Calculated properties

zinc monoselenide (ZnSe), (11-20)-oriented slab, ≈8-Å-thick layer by r2SCAN+D4+SOC => VBM depth below vacuum 6.08 eV
rutile (titanium(IV) oxide), (100) face, thickness t = 6.9 Å by r²SCAN => VBM depth below vacuum 8.20 eV [expt.: TiO2 (P42/mnm): ionisation energy = 8 eV ((110) face)]
zirconium(IV) oxide (ZrO<sub>2</sub>) (No. 137), (100) face, thickness t = 5.4 Å by r2SCAN+rVV10 => VBM depth below vacuum 5.01 eV
In<sub>4</sub>AlP<sub>3</sub>As<sub>2</sub> (No. 160), (11-20) face, thickness t = 8.2 Å by PW91 => VBM depth below vacuum 5.20 eV
MgCdSe<sub>2</sub> (No. 156), (11-20) face, thickness t = 4.3 Å by PBEsol => VBM depth below vacuum 6.13 eV
θ-aluminum(III) oxide, (100) face, thickness t = 22.9 Å by HSE06@PBE => VBM depth below vacuum 8.15 eV
double perovskite LiLa<sub>2</sub>TaO<sub>6</sub>, (010) face, thickness t = 5.8 Å by vdW-DF-cx => VBM depth below vacuum 5.08 eV
GaAl2As3 (P3m1), (11-20) surface, 8.0 Å film by PBE0@PBE => VBM depth below vacuum 6.01 eV
PbSnO<sub>2</sub>, two-dimensional structure by PBE => VBM depth below vacuum 4.62 eV
Al<sub>2</sub>SeS (No. 160), two-dimensional structure, 3-layer slab by PBE0@PBE (remark: doubtful) => VBM depth below vacuum 6.42 eV
dibismuth tritelluride (Bi<sub>2</sub>Te<sub>3</sub>) (No. 166), two-dimensional structure, number of layers: 1 by r2SCAN+D3(BJ) => VBM depth below vacuum 5.59 eV [expt.: Bi2Te3 (R-3m): ionisation energy = 5.3 eV (photoemission threshold)]
Hf<sub>2</sub>ZrSe<sub>3</sub>S<sub>2</sub>Te, two-dimensional structure by LDA => VBM depth below vacuum 5.41 eV
SnGe3 (R3m), (11-20) surface, 8.3 Å film, hydrogen-capped by r2SCAN+rVV10 => VBM depth below vacuum 4.61 eV
Al5As2Sb3 (I-4m2), (100) surface, 4.2 Å film by PBE => VBM depth below vacuum 5.03 eV
cubic cadmium(II) telluride, (110) face, thickness t = 9.4 Å by HSE06 => VBM depth below vacuum 5.81 eV [expt.: ionisation energy = 5.8 eV ((110) face)]
β-potassium bismuth disulfide, (11-20) face, thickness t = 6.1 Å by HSE06@PBE => VBM depth below vacuum 4.60 eV
GaB2N3 (Imm2), (100) surface, 4.1 Å film by rSCAN => VBM depth below vacuum 5.89 eV
WMoSe<sub>4</sub> (No. 59), two-dimensional structure, 3-layer slab by WC => VBM depth below vacuum 4.96 eV
zirconium titanate (ZrTiO<sub>4</sub>) (No. 13), (001) face, thickness t = 12.7 Å by HSE06 => VBM depth below vacuum 7.06 eV
Mo<sub>4</sub>SSe<sub>7</sub> (No. 8), two-dimensional structure, 2-layer slab by rev-vdW-DF2 (remark: doubtful) => VBM depth below vacuum 5.19 eV
1T-hafnium(IV) sulfide (No. 164), two-dimensional structure, 2-layer slab by MS2 => VBM depth below vacuum 6.61 eV
1T-SnSSe, two-dimensional structure, 3-layer slab by HSE06@PBE (remark: doubtful) => VBM depth below vacuum 6.11 eV
Tl<sub>2</sub>CdGeTe<sub>4</sub> (No. 121), (100) face, thickness t = 4.2 Å by r²SCAN => VBM depth below vacuum 5.32 eV
aluminium orthophosphate (AlPO<sub>4</sub>) (No. 82), (100) face, thickness t = 7.6 Å by PBEsol => VBM depth below vacuum 8.43 eV